DFT results

* Sn2MnTe4(100) in #12, 20.3 Å thick film: hybrid DFT (HSE06) calculated VBM–CBM gap 0.00 eV
* AlSb in #194: DFT (PBEsol) mean atomic volume 23.1 Å³ per atom; vs experiment: AlSb (F-43m): volume = 28.86 Å³/atom (diffraction)
* TlCrVI6 in P312, (11-20) surface, 14.2 Å film: HISS magnetic moment per atom 0.67 μB per atom
* NbSn2 in I4/mmm, (001) surface, 18.5 Å film: SOGGA workfunction 3.89 eV
* BeCd4Te5(100) in #44, 8.9 Å thick film: hybrid DFT (HSE06) calculated VBM–CBM gap 2.41 eV
* SnSb3Te6 in Cm: r²SCAN+SOC electronic density of states near the Fermi level (within about 0.2 eV) 0.330 states/eV per atom
* rutile SnO2 in P42/mnm, Ni substituting for Sn, 1 in 8: TM (remark: doubtful: it includes the strain energy of another functional's geometry) substitution energy E_sub 4.49 eV
* KScTl2I6 in #146, neutral thallium interstitial, calculated in a cell of 30 atoms: DFT (r2SCAN) total spin moment per cell 1 μB, highest spin moment of any atom 0.574 μB
* YbMnSb2 in #129, cadmium atom occupying an antimony lattice site (8-fold site), substitution level 1/16: DFT-LDA (remark: doubtful) substitution energy E_sub 0.74 eV
* Ga3NAsSb in #8: DFT (PBEsol) mean atomic volume 19.8 Å³ per atom
* AuSnAs in P3m1, Pb substituting for Sn, 1 in 9: DFT (r2SCAN) substitution energy E_sub 0.20 eV
* CaPb3Cu4As4F4 in #107: MS-PBEl calculated VBM–CBM gap 0.00 eV
* Ba3In2Bi4 in #12: PET-OMAD-S (machine-learned potential) (remark: without LO-TO splitting) highest-frequency Γ mode without LO–TO splitting 125 1/cm
* MnCo3Al4 in #123: DFT (r2SCAN) (remark: doubtful) magnetic moment per atom 0.23 μB per atom
* RbCl2 in #139: hybrid DFT (HSE06) cell parameter a 4.628 Å, c-axis lattice parameter 21.68 Å, D_calc 2.236 g cm⁻³, mean nearest-neighbour distance 2.744 Å, minimum interatomic distance 2.050 Å
* Mg2TaN3 in #15, silicon atom occupying a nitrogen lattice site (next to 3 Mg and 2 Ta), substitution level 1/24: hybrid DFT (HSE06) (remark: doubtful) calculated largest spacing between adjacent energy levels near the Fermi level 0.885 eV
* Y2PtAg in #123: r²SCAN+SOC E_form -0.82 eV/atom
* Sr2AsI, (11-20)-cut slab, thickness t ≈ 9 Å (ordered-cell indices), N substitution at the outermost As sites: DFT (r2SCAN) electron affinity (EA) 1.34 eV
* MnPt14Pd in #123, neutral platinum vacancy (site 4 of 5), calculated in a cell of 32 atoms: DFT (r2SCAN) average outward displacement of the defect's nearest neighbors -0.057 Å, max. displacement of host atoms 0.111 Å
* Hf2PdCu in P4/mmm: DFT (PBEsol) Debye temperature (elastic) 226.9 K
* NaBa4B3N6 in #229, phosphorus atom occupying a nitrogen lattice site, substitution level 1/12: evGW0@PBEsol calculated largest spacing between adjacent energy levels near the Fermi level 3.168 eV, calculated energy of the lowest unoccupied state relative to the highest occupied state 3.168 eV
* TaW2CrN4 in #1, neutral tungsten vacancy (site 1 of 2), calculated in a cell of 32 atoms: DFT (PBEsol) electronic density of states near the Fermi level (within about 0.4 eV) 0.417 states/eV per atom, spin polarisation of the electronic states near the Fermi level 7.12 %, total spin moment per cell 0.651 μB, highest spin moment of any atom 1.638 μB
* RbK2PtO4(100) in #119, 12.7 Å thick film: DFT (r2SCAN) E_surf 0.56 J m-2
* La3CuSiS7 in P63, In substituting for Si, 1 in 4: r²SCAN+D3(BJ)-ATM calculated largest spacing between adjacent energy levels near the Fermi level 2.105 eV, calculated energy of the lowest unoccupied state relative to the highest occupied state 0.000 eV
* NbCoSi in #62: hybrid DFT (HSE06) electronic density of states near the Fermi level (within about 0.4 eV) 0.237 states/eV per atom
* Pd5Au2Cu in #139, silver atom occupying a palladium lattice site (next to 4 Au and 8 Pd), substitution level 1/20: DFT (PBEsol) electronic density of states near the Fermi level (within about 0.4 eV) 1.031 states/eV per atom
* orthorhombic La2CuO4, phosphorus atom occupying an oxygen lattice site (6-fold site), substitution level 1/16: DFT (PBEsol) substitution energy E_sub 4.53 eV
* Ta4Co5Sb5 in #82, neutral cobalt vacancy (8-fold site), calculated in a cell of 28 atoms: DFT (r2SCAN) average outward displacement of the defect's nearest neighbors -0.050 Å, max. displacement of host atoms 0.096 Å
* Ba2RuH6 in #225, neutral oxygen interstitial, calculated in a cell of 36 atoms: PBE0 calculated largest spacing between adjacent energy levels near the Fermi level 3.922 eV, calculated energy of the lowest unoccupied state relative to the highest occupied state 3.922 eV
* ScHfN2 in P4/mmm, Ti substituting for Hf, 1 in 8: MACE-MPA-0 (machine-learned potential) substitution energy E_sub 0.38 eV
* Cu4Hg2Si2S4TeSe3 in P1: DFT (r2SCAN) mean atomic volume 21.4 Å³ per atom
* HgZn4S5 in I-4, neutral Hg vacancy, 40-atom cell: DFT (PBEsol) (remark: doubtful: the moment doesn't fit the electron count, so bands are partly filled on this k-mesh) total spin moment per cell 0.876 μB, highest spin moment of any atom 0.077 μB